Task: estimate the MACE-MPA-0 (machine-learned potential) result for PdCu2 (space group C2/m) (+2.4% uniaxial strain along [100], other dimensions held) (remark: without LO-TO splitting).
Answer: highest zone-center phonon frequency 210 cm⁻¹

Q: What does DFT-r2SCAN give for hexagonal Zr-Pt-Ga compound ZrPtGa (space group P63/mmc) (+1.5% strain along the [11-20] axis, no transverse cell relaxation) (remark: without LO-TO splitting)?
A: The highest zone-center phonon frequency is 250 cm⁻¹.

Task: estimate the DFT-r2SCAN result for trigonal ScGa4AlP6 (scandium gallium aluminum phosphide) (space group P3m1) (remark: without LO-TO splitting).
Answer: highest zone-center phonon frequency 453 cm⁻¹

Task: estimate the DFT (LDA) result for tetragonal In-Ti-Ga compound InTiGa2 (space group P4/mmm) (remark: without LO-TO splitting).
Answer: highest zone-center phonon frequency 233 cm⁻¹

Q: What does DFT-PBEsol give for RbNa2SbO4 (space group I-42m) (+3% biaxial strain in the (001) plane) (remark: without LO-TO splitting)?
A: The highest zone-center phonon frequency is 694 cm⁻¹.

Task: estimate the DFT-PBEsol result for hexagonal RbScO2 (rubidium scandium oxide) (space group P63/mmc) (+2% strain along the [1-100] axis, no transverse cell relaxation) (remark: without LO-TO splitting).
Answer: highest zone-center phonon frequency 572 cm⁻¹

Task: estimate the SevenNet-0 (machine-learned potential) result for tetragonal ScTaP2 (scandium tantalum phosphide) (space group P4/mmm) (remark: without LO-TO splitting).
Answer: highest zone-center phonon frequency 327 cm⁻¹

Task: estimate the optB88-vdW result for cubic Pd-Al compound PdAl2 (space group Fm-3m) (+1.2% (001) biaxial strain) (remark: without LO-TO splitting).
Answer: highest zone-center phonon frequency 276 cm⁻¹

Q: What does DFT-PBEsol give for trigonal ordered Si0.5Ge0.5 (space group P3m1) (remark: without LO-TO splitting)?
A: The highest zone-center phonon frequency is 406 cm⁻¹.
Measurements on Si0.5Ge0.5 (diamond-type random alloy, Fd-3m) find a highest zone-centre phonon of 490 cm⁻¹ (film, 300 K, Raman scattering).

Task: estimate the rVV10 result for monoclinic Mo3S4SeTe (space group Cm) (external pressure of 6 GPa) (remark: without LO-TO splitting).
Answer: highest zone-center phonon frequency 427 cm⁻¹

Task: estimate the MACE-MPA-0 (machine-learned potential) result for tetragonal Pt-Pd-Li-Zn compound Pt4Pd6LiZn (space group I4/mmm) (remark: without LO-TO splitting).
Answer: highest zone-center phonon frequency 393 cm⁻¹

Q: What does DFT-HSE06 give for cubic Sc-Ni compound ScNi5 (space group F-43m) (remark: without LO-TO splitting)?
A: The highest zone-center phonon frequency is 398 cm⁻¹.

Q: What does DFT-PBEsol give for Al2Se5 (space group I4/m) (+1% biaxial strain in the (001) plane) (remark: without LO-TO splitting)?
A: The highest zone-center phonon frequency is 401 cm⁻¹.

Task: estimate the DFT-PBEsol result for monoclinic ordered In0.25Ga0.25Al0.5P0.5Sb0.5 (space group P2) (-1.2% (001) biaxial strain) (remark: without LO-TO splitting).
Answer: highest zone-center phonon frequency 385 cm⁻¹

Task: estimate the DFT-PBEsol result for monoclinic GeTiO4 (space group Cc) (constrained to the GeSiO4 lattice) (remark: without LO-TO splitting).
Answer: highest zone-center phonon frequency 1001 cm⁻¹

Task: estimate the DFT-PBEsol result for rhombohedral ordered In0.6Ga0.4P0.4Sb0.6 (space group R3m) (uniaxial [0001] strain of -1%) (remark: without LO-TO splitting).
Answer: highest zone-center phonon frequency 314 cm⁻¹

Task: estimate the SevenNet-0 (machine-learned potential) result for rhombohedral Ba-Cu-Zn-Sn compound BaCuZnSn (space group R3m) (constrained to the BaCuZnAl lattice) (remark: without LO-TO splitting).
Answer: highest zone-center phonon frequency 191 cm⁻¹

Q: What does DFT-HSE06 give for Y3IrAg2 (space group P-3m1) (remark: without LO-TO splitting)?
A: The highest zone-center phonon frequency is 170 cm⁻¹.

Q: What does PET-OMat-S (machine-learned potential) give for tetragonal Au-Pd-In compound Au2PdIn (space group I4/mmm) (remark: without LO-TO splitting)?
A: The highest zone-center phonon frequency is 137 cm⁻¹.

Task: estimate the PET-OMAD-S (machine-learned potential) result for Ga2S3 (space group Imm2) (remark: without LO-TO splitting).
Answer: highest zone-center phonon frequency 389 cm⁻¹
As measured, Ga2S3 (Cc) has a highest zone-centre phonon of 407 cm⁻¹ (powder, Raman scattering).

Task: estimate the rVV10 result for SnAs4Se7 (space group P-3m1) (remark: without LO-TO splitting).
Answer: highest zone-center phonon frequency 222 cm⁻¹

Q: What does r2SCAN+D3(BJ)-ATM give for orthorhombic SrSnO3 (strontium tin oxide) (space group Imma) (remark: without LO-TO splitting)?
A: The highest zone-center phonon frequency is 772 cm⁻¹.

Task: estimate the DFT-HSE06 result for tetragonal Mg2AgInSe4 (magnesium silver indium selenide) (space group I-42m) (-1.5% (100) biaxial strain) (remark: without LO-TO splitting).
Answer: highest zone-center phonon frequency 283 cm⁻¹

Task: estimate the PET-OMat-S (machine-learned potential) result for orthorhombic K2Te (potassium telluride) (space group Cmcm) (remark: without LO-TO splitting).
Answer: highest zone-center phonon frequency 137 cm⁻¹

Q: What does DFT-PBEsol give for orthorhombic Nb-Mo-Co compound NbMoCo2 (space group Cmmm) (remark: without LO-TO splitting)?
A: The highest zone-center phonon frequency is 283 cm⁻¹.

Task: estimate the PET-OMat-S (machine-learned potential) result for AgAl2AsSe2 (space group I-4m2) (remark: without LO-TO splitting).
Answer: highest zone-center phonon frequency 381 cm⁻¹

Task: estimate the vdW-DF-cx result for Zn3Al (space group Cmmm) (remark: without LO-TO splitting).
Answer: highest zone-center phonon frequency 273 cm⁻¹

Task: estimate the DFT-PBEsol result for monoclinic ordered LiSn0.5Ge0.5Se1.5S0.5 (space group Cm) (biaxially strained by +1.6% in the (100) plane, cell otherwise fixed) (remark: without LO-TO splitting).
Answer: highest zone-center phonon frequency 347 cm⁻¹

Task: estimate the DFT-r2SCAN result for monoclinic Rb2NaInBr4 (rubidium sodium indium bromide) (space group P2/m) (remark: without LO-TO splitting).
Answer: highest zone-center phonon frequency 124 cm⁻¹

Q: What does HSE06+D3 give for rhombohedral Cu2TeCl6 (space group R-3) (remark: without LO-TO splitting)?
A: The highest zone-center phonon frequency is 285 cm⁻¹.

Task: estimate the DFT-PBEsol result for MgAlSiN3 (space group P21) (remark: without LO-TO splitting).
Answer: highest zone-center phonon frequency 884 cm⁻¹

Task: estimate the DFT-PBEsol result for RhIrCu6 (space group P4/mmm) (remark: without LO-TO splitting).
Answer: highest zone-center phonon frequency 256 cm⁻¹